With optB88-vdW, we obtain for Fe2MnNi12Pt (R-3m) a net spin moment of 0.98 Bohr magnetons per atom.

With DFT (r2SCAN), we obtain for V2H (divanadium hydride) (C222) (-1.6% biaxial strain in the (100) plane) a volume per atom of 9.6 Å³/atom.

With LAK, we obtain for Ge2Pd5Ru2Si2 (P3m1) a DOS near EF (about ±0.4 eV) of 0.451 states/eV per atom.

With HSE06@PBE, we obtain for CsO (Immm) (-1% biaxial strain in the (100) plane) a calculated minimum direct energy gap of 3.512 eV.

Calculations on CaNi2Si2 (I4/mmm) with DFT (PBEsol) yield a volume per atom of 14.9 Å³/atom.

Calculations on ScTaC2 (P63/mmc) (+0.5% biaxial strain in the (11-20) plane) with DFT (PBE) yield a DOS near EF (about ±0.2 eV) of 0.157 states/eV per atom, an E_strain of 0.815 meV per atom and an average in-plane normal stress (+ tensile, − compressive) of 2.322 GPa.

With DFT (PBE), we obtain for MoReS4 (P-6m2) (remark: doubtful: it includes the strain energy of another functional's geometry) a ΔHf of -0.56 eV per atom.

With DFT (PBEsol), we obtain for YNbO4 (P-4m2) a unit cell dimension a of 3.555 angstrom, a cell length c of 5.346 angstrom, a calculated density of 6.041 g/cc and an average nearest-neighbour interatomic distance of 2.088 angstrom. In experiments on YNbO4 (C2/c), the density is 5.52 g/cm³.

With PBE+D3(BJ), we obtain for GaInS2 (P-6m2) (remark: without LO-TO splitting) an ω_max(Γ) of 333 1/cm.

With PET-OMat-S (machine-learned potential), we obtain for AgNiV (Imm2) a lowest zone-centre optic mode frequency (negative when imaginary) of 145.7 1/cm.

With DFT (PBE), we obtain for InNaO (P4/mmm) (+2% biaxial strain in the (001) plane) a DOS near EF (about ±0.2 eV) of 0.216 states/eV per atom and a Fermi-surface average of vF of 5.702 10⁵ m/s.

Calculations on Ge7Si4Sn (P3m1) (+2% biaxial strain in the (0001) plane) with DFT (LDA) yield an E_strain of 9.656 meV per atom and an average in-plane normal stress (+ tensile, − compressive) of 3.437 GPa.

Calculations on In (I4/mmm) (at 2 GPa) with DFT (PBE) yield a volume per atom of 26.1 Å³/atom. In experiments on In (I4/mmm) at ambient pressure, the volume is 26.14 Å³/atom (diffraction).

With DFT (PBE), we obtain for 2H-gallium(III) phosphide a unit cell dimension a of 3.883 angstrom, a cell length c of 6.397 angstrom, a calculated density of 4.004 g/cc and an average nearest-neighbour interatomic distance of 2.382 angstrom. Experiment gives GaP (P63mc) a = 3.842, c = 6.335 Å (nanostructure, synchrotron X-ray diffraction). Experiment gives GaP (zincblende, F-43m) a density of 4138 kg/m³, or 4.138 g/cm³ (298 K).

With DFT (PBEsol), we obtain for CuPt-ordered InGaSb2 (R3m) a G_Hill of 23.49 GPa, a Hill-averaged Young's modulus of 60.25 GPa, an elastic tensor component C11 of 79.52 GPa, an elastic tensor component C12 of 30.63 GPa, an elastic tensor component C13 of 26.57 GPa and an elastic tensor component C33 of 89.25 GPa.

Calculations on Cd6STe5 (Cm) with PET-OMat-S (machine-learned potential) yield a volume per atom of 34.5 Å³/atom.

With SevenNet-0 (machine-learned potential), we obtain for Nd2O4Pd (I4/mmm) a volume per atom of 14.5 Å³/atom.

Calculations on GeSi7 (P-43m) (-2.25% biaxial strain in the (001) plane, other dimensions held) with PET-OMat-S (machine-learned potential) (remark: without LO-TO splitting) yield an ω_max(Γ) of 519 1/cm.

With GLLB-SC, we obtain for ZrBr4 (zirconium tetrabromide) (P2/c) (+3% biaxial strain in the (001) plane, other dimensions held) a calculated bandgap of 4.83 eV.

With PBE+D3, we obtain for AlGaPSb (Pmm2) (on the lattice of GaAlAsSb) a calculated bandgap of 0.16 eV.

Calculations on C2HfMo (R-3m) (on the lattice of TiMoC2) with DFT (PBE) yield an average nearest-neighbour interatomic distance of 2.153 angstrom and a mean bond length between the Hf site and its 6 nearest neighbours of 2.206 angstrom.

Calculations on AlLa2MnS6 (P4/mmm) with DFT (PBE) (remark: doubtful) yield a net spin moment of 0.38 Bohr magnetons per atom.

Calculations on CoFe4Ni3 (P4mm) with PET-OMat-S (machine-learned potential) yield a ΔHf of 0.00 eV per atom.

With DFT (PBEsol), we obtain for Sc2O3 (R-3c) (+1% uniaxial strain along [0001]) an E_strain of 0.649 meV per atom and a uniaxial stress σ (positive in tension) of 1.997 GPa.

Calculations on beta-silicon nitride (started as P63) with DFT (r2SCAN) (remark: doubtful: it includes the strain energy of another functional's geometry) yield an energy relative to the P63/m phase of -0.01 meV per atom.

With CHGNet 0.3.0+D3(BJ) (machine-learned potential), we obtain for t-hafnia (+2% biaxial strain in the (110) plane, other dimensions held) a lowest zone-centre optic mode frequency (negative when imaginary) of -120.5 1/cm.

Calculations on CsYO2 (P63/mmc) with DFT (PBE) yield an effective mass of electrons of 0.46 m_0.

Calculations on LaCo3B4O12 (C2) with DFT (r2SCAN) yield a highest spin magnetic moment among all atomic sites of 3.110 Bohr magnetons.

With rev-vdW-DF2, we obtain for NiPSe3 (R3) (remark: doubtful: the gap is so narrow that the bands may be inverted) a direction-averaged hole mass mh (harmonic mean) of 0.835 m_0.

With DFT (PBEsol), we obtain for WMoN2 (P-3m1) (+2% biaxial strain in the (0001) plane, other dimensions held) a DOS near EF (about ±0.2 eV) of 0.446 states/eV per atom, a Fermi-surface average of vF of 7.160 10⁵ m/s, an E_strain of 20.00 meV per atom and an average in-plane normal stress (+ tensile, − compressive) of 15.69 GPa.

Calculations on Br7Ga4 (R-3m) (-0.75% biaxial strain in the (0001) plane) with DFT (r2SCAN) yield a volume per atom of 31.6 Å³/atom.

With revPBE+D3(BJ), we obtain for In2Ga2SSe3 (R3m) (remark: doubtful: it includes the strain energy of another functional's geometry) a ΔHf of -0.54 eV per atom.